Calculated properties

DFT (PBEsol) run on CrNbO4 [I-4m2], +1% biaxial strain in the (110) plane finished: atomic volume = 11.9 Å^3/atom
DFT (PBEsol) run on Mo6SnS8 Chevrel phase, biaxial ε_∥ = +0.8%, (10-10) plane (remark: doubtful) finished: density of states N(E) averaged over approximately E_F ± 0.4 eV = 0.469 states/eV per atom
DFT-LDA run on monoclinic ScGa2PO7 [Cm], +0.75% uniaxial deformation along [010] finished: a-axis lattice constant = 6.463 Å, lattice parameter b = 7.701 Å, c-axis lattice parameter = 5.353 Å, density = 4.316 g/cm3, mean nearest-neighbour (NN) spacing = 1.710 Å, shortest center-to-vertex distance in the P coordination polyhedron = 1.521 Å
rigid-ion Morse (force field) run on orthorhombic SnGe2SiO8 [Imm2], biaxial ε_∥ = +3%, (100) plane finished: energy difference ΔE with respect to the unstrained lattice = 18.78 meV atom⁻¹, mean biaxial stress (tension positive) = 8.903 GPa
DFT (PBEsol) run on K6NI3 [Fm-3m] finished: density = 2.461 g/cm3, mean nearest-neighbour (NN) spacing = 3.016 Å, a-axis lattice constant = 11.93 Å, average distance from the K site to its first coordination shell = 2.620 Å
rev-vdW-DF2 run on trigonal Mo4SSeTe6 [P3m1], +0.75% uniaxial deformation along [11-20] finished: a-axis lattice constant = 3.461 Å, c-axis lattice parameter = 27.37 Å, density = 7.341 g/cm3, mean nearest-neighbour (NN) spacing = 2.650 Å, shortest center-to-vertex distance in the Se coordination polyhedron = 2.565 Å, distance from Se to its farthest first-shell neighbor = 2.571 Å
GFN1-xTB (tight binding) run on WS2 [P-3m1], at 3 GPa finished: atomic volume = 15.6 Å^3/atom [experimental value: WS2 (R3m) at ambient pressure: volume 17.74 Å³/atom (diffraction)]
r2SCAN meta-GGA run on cubic SrH2 [Fm-3m] finished: calculated E_gap = 1.21 eV
BLYP run on tetragonal Sr2Ti2P2OF2 [I4/mmm] finished: formation energy = -2.51 eV per atom
DFT-LDA run on α-GeTe [R3m] finished: atomic volume = 26.1 Å^3/atom [experimental value: GeTe (Fm-3m): volume 26.81 Å³/atom (diffraction)]
DFT (PBE) run on tetragonal GeSi9 [I-4], keeping the SnSi9 lattice finished: lowest Γ-point phonon frequency excluding acoustic modes (imaginary reported as negative) = 149.2 cm^-1, average ε_∞ = 13.73, long-wavelength refractive index n_∞ averaged over polarisation directions = 3.705
GW (G0W0 from PBEsol) run on Pb2SnTiO6 [Pmm2] finished: calculated E_gap = 3.29 eV
DFT (PBE) run on Ge2SeTe [R-3m] finished: atomic volume = 24.9 Å^3/atom
r2SCAN meta-GGA run on orthorhombic BaPd2SbBi [Pmm2], biaxial ε_∥ = +2.4%, (001) plane finished: density of states N(E) averaged over approximately E_F ± 0.2 eV = 0.531 states/eV per atom
DFT (PBE) run on HfTiSe2Te2, ultrathin sheet, uniaxial strain ε_xx = +0.5%, x ∥ shortest lattice vector (remark: doubtful) finished: density of states N(E) averaged over approximately E_F ± 0.2 eV = 0.280 states/eV per atom
DFT-LDA run on wurtzite GaP [P6_3mc] finished: average electron effective mass = 0.17 m_0 [experimental value: GaP (F-43m): electron mass 0.25 m_e (n-type, cyclotron mass, B along [100], pulsed-field cyclotron resonance)]